SCAN+rVV10 predicts that HBiSe$_2$O$_6$ in Cc, monoclinic has a calculated smallest direct gap of 4.127 eV. WC predicts that the (10-10) surface of Cd2ZnSe3 in P31m (12.6 Å film) has a calculated smallest direct gap of 1.545 eV. Measurements on bulk Cd2ZnSe3 (alloy, P63mc) find a band gap of 1.99 eV (295 K, photoluminescence). TASK predicts that Pb$_4$SnSSe$_4$ in R3m, rhombohedral has a calculated smallest direct gap of 1.098 eV. HISS gives tetragonal scheelite BiVO$_4$ (101) in I4$_1$/a, tetragonal (14.0 Å thick) a calculated smallest direct gap of 4.137 eV. GGA-PBEsol gives niobium cobalt gallium antimonide (Nb$_2$Co$_2$GaSb) in I$\bar{4}$2d, tetragonal a calculated smallest direct gap of 0.748 eV. WC gives Ca$_2$SiO$_4$ in C2/c, monoclinic a calculated smallest direct gap of 4.508 eV. EV93 predicts that a (10$\bar{1}$0)-oriented surface of magnesium cadmium zinc sulfide (MgCdZnS$_3$) in P6$_3$mc, hexagonal (10.3 Å thick) has a calculated smallest direct gap of 0.516 eV. GW (G0W0 from PBEsol) predicts that a two-dimensional crystal of InSbSe$_3$ in Cmc2$_1$, orthorhombic (layer count 2) has a calculated smallest direct gap of 1.460 eV. Experimentally, bulk InSbSe3 (Pnma) has a band gap of 0.92 eV (optical measurement). HSE gives B$_4$P$_3$As (11$\bar{2}$0) in P3m1, trigonal (4.8 Å thick) a calculated smallest direct gap of 1.190 eV. BLYP predicts that the (101) surface of LaInOSe2 in P4/nmm (7.8 Å film) has a calculated smallest direct gap of 1.392 eV. HISS gives strontium calcium sulfide (SrCa$_4$S$_5$) in C2/m, monoclinic a calculated smallest direct gap of 4.486 eV. BEEF-vdW gives a two-dimensional crystal of Bi$_4$Sb$_2$SeTe$_8$ in Cm, monoclinic (1 monolayer) a calculated smallest direct gap of 1.059 eV. GGA-PBEsol predicts that the (100) surface of RbLi2F3 in Immm (5.8 Å film) has a calculated smallest direct gap of 5.786 eV. evGW0@r2SCAN predicts that lithium bismuth antimonide (Li$_9$BiSb$_2$) in Immm, orthorhombic has a calculated smallest direct gap of 1.369 eV. HSE predicts that ScSeS in P2$_1$, monoclinic (remark: doubtful) has a calculated smallest direct gap of 1.540 eV. DFT-LDA predicts that yttrium copper sulfide (YCuS$_2$) in P2$_1$2$_1$2$_1$, orthorhombic has a calculated smallest direct gap of 1.067 eV. HSE gives a (010)-oriented surface of cesium strontium zinc sulfide (Cs$_2$SrZn$_2$S$_4$) in C2/m, monoclinic (4.1 Å thick) a calculated smallest direct gap of 2.679 eV. HLE17 predicts that a (11$\bar{2}$0)-oriented surface of strontium arsenide (SrAs) in P$\bar{6}$m2, hexagonal (14.4 Å thick) has a calculated smallest direct gap of 0.524 eV. DFT-LDA predicts that the (100) surface of In4AlPAs4 in I-4m2 (4.2 Å film) has a calculated smallest direct gap of 1.514 eV. DFT-LDA predicts that Zr$_2$TiGeO$_8$ (010) in Imm2, orthorhombic (9.9 Å thick) has a calculated smallest direct gap of 1.697 eV. BLYP predicts that the (100) surface of SrTcO3 in C2/m (18.2 Å film) has a calculated smallest direct gap of 0.367 eV. HISS predicts that magnesium molybdenum oxide (MgMoO$_4$) in C2/c, monoclinic has a calculated smallest direct gap of 5.423 eV. Experiment gives MgMoO4 (C2/m) an optical gap of 4.97 eV (the energy at which the edge's Urbach tails converge, from 100 to 500 K, by optical absorption, on a single crystal). GGA-PBEsol predicts that the (110) surface of Ga2PSb in I-42d (8.2 Å film) has a calculated smallest direct gap of 1.281 eV. MS-PBEl predicts that a (110)-oriented surface of magnesium zinc telluride (MgZnTe$_2$) in I$\bar{4}$2d, tetragonal (20.0 Å thick) has a calculated smallest direct gap of 2.368 eV.